Computed values

## CsBa₆TiRu₄O₁₈ (P3̄m1)
PBEsol results
remark: the magnetic order is undecided
largest atomic moment: 0.94 μB
magnetisation: 0.00 T
size of the spin polarisation at Fermi level: 0.00 %

## Ba16V7MoF48 (P-1)
r2SCAN+U results
remark: the magnetic order is undecided
largest atomic moment: 2.23 μB
magnetisation: 0.01 T
lead of parallel spins over the best other order: 0.0 meV per magnetic atom

## CaCoGe (P4/nmm)
r2SCAN results
largest atomic moment: 1.30 μB
magnetisation: 0.00 T
size of the spin polarisation at Fermi level: 0.00 %
lead of parallel spins over the best other order: -52 meV per magnetic atom

## AgNiO2 (C2/m)
r2SCAN results
remark: the magnetic order is undecided
largest atomic moment: 0.89 μB
magnetisation: 0.09 T
size of the spin polarisation at Fermi level: 65 %
lead of parallel spins over the best other order: -6 meV per magnetic atom
measured: AgNiO2 (2H hexagonal, charge-ordered sqrt3 x sqrt3 cell, P6322): ordered moment = 1.522 μB (for Ni, 4 K, neutron powder diffraction)

## Na₂La₂AlV₂O₁₀ (I4/mmm)
r2SCAN results
largest atomic moment: 0.30 μB
magnetisation: 0.00 T
size of the spin polarisation at Fermi level: 0.00 %
lead of parallel spins over the best other order: -31 meV per magnetic atom

## SrVTeO6 (P312)
r2SCAN results
largest atomic moment: 0.78 μB
magnetisation: 0.00 T
lead of parallel spins over the best other order: -7 meV per magnetic atom

## MnInGa₂O₆ (P1̄)
HSE06 results
largest atomic moment: 3.33 μB
magnetisation: 0.00 T
lead of parallel spins over the best other order: -1 meV per magnetic atom

## CoGeO₃ (C2/c)
r2SCAN+U results
largest atomic moment: 2.62 μB
magnetisation: 0.00 T
lead of parallel spins over the best other order: -4 meV per magnetic atom
measured: ordered moment = 2.86 μB (single crystal, for Co, 3 K, single-crystal neutron diffraction)

## EuMn₂AsN (Cmcm)
r2SCAN results
remark: the magnetic order is undecided
largest atomic moment: 6.64 μB
magnetisation: 1.00 T
size of the spin polarisation at Fermi level: 73 %
lead of parallel spins over the best other order: -243 meV per magnetic atom

## CoRuAl₂ (Fm3̄m)
r2SCAN results
largest atomic moment: 0.61 μB
magnetisation: 0.00 T
size of the spin polarisation at Fermi level: 0.00 %
lead of parallel spins over the best other order: -8 meV per magnetic atom

## TiFeGe (Pnma)
r2SCAN results
largest atomic moment: 2.49 μB
magnetisation: 0.55 T
size of the spin polarisation at Fermi level: 43 %
lead of parallel spins over the best other order: 44 meV per magnetic atom

## Ti2S3 (P63/mmc)
r2SCAN+rVV10 results
remark: the magnetic order is undecided
largest atomic moment: 0.61 μB
magnetisation: 0.00 T
size of the spin polarisation at Fermi level: 0.00 %
lead of parallel spins over the best other order: -2 meV per magnetic atom

## Co7Pt24Si (Pm-3m)
r2SCAN results
largest atomic moment: 2.30 μB
magnetisation: 0.54 T
size of the spin polarisation at Fermi level: 4 %
lead of parallel spins over the best other order: 8 meV per magnetic atom

## Mg4Mo2O9 (C2/c)
r2SCAN+U results
largest atomic moment: 0.49 μB
magnetisation: 0.15 T
lead of parallel spins over the best other order: 1 meV per magnetic atom

## Ba₇Fe₈PdAs₁₆O₄₄ (Pm)
r2SCAN+U results
largest atomic moment: 3.73 μB
magnetisation: 0.00 T
lead of parallel spins over the best other order: -176 meV per magnetic atom

## ordered CoGa₀.₇₅Al₀.₂₅ (I4/mmm)
r2SCAN results
largest atomic moment: 0.67 μB
magnetisation: 0.00 T
size of the spin polarisation at Fermi level: 0.00 %
lead of parallel spins over the best other order: -37 meV per magnetic atom

## galaxite (MnAl₂O₄)
r2SCAN+U+rVV10 results
largest atomic moment: 4.00 μB
magnetisation: 0.00 T
lead of parallel spins over the best other order: -30 meV per magnetic atom
measured: ordered moment = 3.58 μB (spinel, for Mn, 4.2 K, tetrahedral site, inversion 0.042, not corrected for inversion, neutron diffraction)

## Ba₄Cu₃ScO₉ (Pm3̄n)
r2SCAN+U results
largest atomic moment: 0.31 μB
magnetisation: 0.01 T
size of the spin polarisation at Fermi level: 3 %
lead of parallel spins over the best other order: -7 meV per magnetic atom

## Fe₈Co₁₁Ge₄ (P4̄2m)
r2SCAN results
largest atomic moment: 3.10 μB
magnetisation: 1.76 T
size of the spin polarisation at Fermi level: 94 %
lead of parallel spins over the best other order: 154 meV per magnetic atom

## La2NI2 (R-3m)
r2SCAN+rVV10 results
remark: the magnetic order is undecided
largest atomic moment: 0.03 μB
magnetisation: 0.02 T
size of the spin polarisation at Fermi level: 11 %

## Sc₈Ti₁₃C₁₉ (P3)
r2SCAN results
remark: the magnetic order is undecided
largest atomic moment: 0.03 μB
magnetisation: 0.02 T
size of the spin polarisation at Fermi level: 7 %

## Pa3As4 (I-43d)
r2SCAN results
largest atomic moment: 0.73 μB
magnetisation: 0.21 T
size of the spin polarisation at Fermi level: 87 %
lead of parallel spins over the best other order: 6 meV per magnetic atom

## Sr₄La₂Fe₂Ga₂O₁₃ (Cmmm)
r2SCAN+U results
largest atomic moment: 3.88 μB
lead of parallel spins over the best other order: -104.9 meV per magnetic atom

## Ga15MoN16 (Cm)
r2SCAN results
remark: the magnetic order is undecided
largest atomic moment: 0.59 μB
magnetisation: 0.00 T